DFT results

We ran r²SCAN on cubic ScAg5 [No. 216] and found that its density is 8.677 g/cm³, its mean distance to the nearest neighbour is 2.857 Å, its lattice constant a is 7.647 Å and its mean distance from the Ag site to its first shell of neighbours is 2.904 Å.
We ran r²SCAN on tetragonal CuSO4 (copper(II) sulfate) [No. 82] (on the lattice of AgSO4) and found that its largest spin moment on one atom is 0.722 μB. In experiments on unstrained CuSO4 (Pnma), the ordered moment is 1 μB (for Cu, roughly, by neutron diffraction).
When orthorhombic Ag3Sn (-0.75% uniaxial strain along [010]) is calculated with r2SCAN+SOC, the calculated band gap is 0.0 eV. In experiments on unstrained Ag3Sn (Pmmn), the band gap is 0 eV (a metal, no gap).
We ran HSE06 on cubic CdPd2Cu [No. 225] and found that its calculated band gap is 0.0 eV.
When rhombohedral Ca2AuO2Br [No. 166] (-4.5% biaxial strain in the (0001) plane) is calculated with r²SCAN, the lowest optical phonon at the zone centre (negative if imaginary) is 73.50 cm⁻¹, the mean electronic relative permittivity is 4.239, the long-wavelength refractive index (mean over directions) is 2.059 and the birefringence (extraordinary less ordinary index) is -0.078.
When tetragonal Ti2VCu [No. 131] (on the lattice of Ti2VAu) is calculated with GGA-PBEsol, the lowest optical phonon at the zone centre (negative if imaginary) is 130.6 cm⁻¹.
When NaBaLaBr6 [P3] is calculated with HSE06, the calculated band gap is 5.1 eV.
When FeNi5 [Cmmm] is calculated with MACE-MPA-0 (machine-learned potential), the bulk modulus is 205 GPa.